DFT results

Crystal	Symmetry	System	Functional	Remark	Result	measured
AlNb2	I4/mmm	-	HISS	-	calculated bandgap energy 0.00 eV	AlNb2 (P42/mnm): band gap 0 eV (a metal, no gap)
Ta3Co7NiAl	P3m1	-	PBEsol	-	D(E) averaged from about 0.4 eV below to about 0.4 eV above EF 1.266 states/eV per atom; degree of spin polarisation around EF -9.46 %; max. atomic spin moment ms 0.515 μB	-
InPt2Cr	P4/mmm	ε_biax = +1.2% in the (001) plane	MACE-MPA-0 (machine-learned potential)	-	volume 16.6 Å^3/atom	-
B2SbAs	Cm	under uniaxial strain of +2% in the [100] direction	PET-OMAD-S (machine-learned potential)	-	volume 15.8 Å^3/atom	-
Pb2STe	R3m	ε_biax = +0.5% in the (0001) plane	r2SCAN	doubtful	electron band mass 0.18 m0	-
Pd2Pt3Fe4	C2/m	-	BEEF-vdW	-	calculated bandgap energy 0.00 eV	-
Co2Fe2Mn3	R3m	+1% biaxial strain in (0001), no Poisson relaxation	BEEF-vdW	-	D(E) averaged from about 0.2 eV below to about 0.2 eV above EF 1.585 states/eV per atom	-
2H-silver aluminum oxide	-	ε_biax = -1.2% in the (11-20) plane	MS0	-	calculated bandgap energy 1.79 eV	unstrained AgAlO2 (β, cristobalite type): band gap 2.95 eV
VCaS3	Pnma	-	r2SCAN+rVV10	-	volume 18.8 Å^3/atom	-
PbCd3S4	Cm	-	PBEsol	-	hole eff. mass (directional harmonic avg.) 0.964 m0; energy relative to the Pm ordering -1.241 meV atom⁻¹	-
CuMnAl4	P4/mmm	in the unit cell of Ti4MnCu	LDA	-	D(E) averaged from about 0.2 eV below to about 0.2 eV above EF 0.651 states/eV per atom; degree of spin polarisation around EF -34.03 %; max. atomic spin moment ms 1.435 μB	-
ZnCd2S2Se	P3m1	at p = 3 GPa	Stillinger-Weber (force field)	without LO-TO splitting	top zone-centre optical mode 439 cm⁻¹	-
AlCuTi2	Pmmm	ε_biax = +3% in the (001) plane	PBEsol	-	volume 15.3 Å^3/atom	-
PbZrO3	P21/m	-1.2% uniaxial strain along [010]	r2SCAN	doubtful	hole eff. mass (directional harmonic avg.) 1.756 m0	-
CoRh2Ge	I4/mmm	in the unit cell of Rh2CoSn	HSE06	-	calculated bandgap energy 0.00 eV	-
β-CuCNS	P63mc	under uniaxial strain of -2.4% in the [1-100] direction	r2SCAN0	-	calculated lowest direct bandgap 4.548 eV	CuCNS (rhombohedral beta-CuCNS, R3m): smallest direct gap 3.84 eV (film, UV-vis absorption)
InNaS	R-3m	-	PBEsol	-	formation enthalpy -0.20 eV per atom	-
PbSe2	Fm-3m	-	PBEsol	-	D(E) averaged from about 0.2 eV below to about 0.2 eV above EF 1.278 states/eV per atom; average electron speed at the Fermi level 3.982 10⁵ m/s	-
ScSbSe3	P21/m	ε_biax = +0.8% in the (001) plane	LAK	-	electron band mass 0.75 m0	-
Hf2TiSe4Te2	Cm	-	LDA	-	D(E) averaged from about 0.2 eV below to about 0.2 eV above EF 0.266 states/eV per atom	-
Ge3Sb2Se2Te4	R3m	-	rev-vdW-DF2	-	formation enthalpy -0.12 eV per atom	-
ZnGa2SnO6	R3	+1% uniaxial strain along [11-20]	PET-MAD-S 1.6 (machine-learned potential)	-	strain energy 0.766 meV atom⁻¹; axial stress under uniaxial loading (tensile positive) 2.382 GPa	-
ZnSc2Sb4	P-4m2	-	vdW-DF2	-	volume 27.4 Å^3/atom	-
dinickel silicide	Pnma	-	r2SCAN	-	volume 10.7 Å^3/atom	volume 10.92 Å³/atom (diffraction)
Lu5Se4S	I4/mmm	ε_biax = -2% in the (001) plane	PBEsol	doubtful	strain energy 11.09 meV atom⁻¹	-
GaAlCo2Ta8	P422	ε_biax = -1% in the (001) plane	PET-OMat-S (machine-learned potential)	-	volume 16.3 Å^3/atom	-
BaAt2	P-3m1	-	PBEsol	-	calculated bandgap energy 2.88 eV	-
Al3CoY3Si2	P-62m	-	PBEsol	-	volume 18.3 Å^3/atom	-
SnAgCs2Br5Cl	I4mm	-	r2SCAN	-	bulk modulus K 27 GPa	-
AuCo2InSn4	P-3m1	-	SOGGA	doubtful: it includes the strain energy of another functional's geometry	formation enthalpy -0.14 eV per atom	-
InCsS2	R-3m	-	PBEsol	doubtful	hole eff. mass (directional harmonic avg.) 0.681 m0	-
In6N3PAs2	P3m1	ordered, space group P3m1, 8% unlike pairs	PBEsol	-	formation enthalpy 0.09 eV per atom	-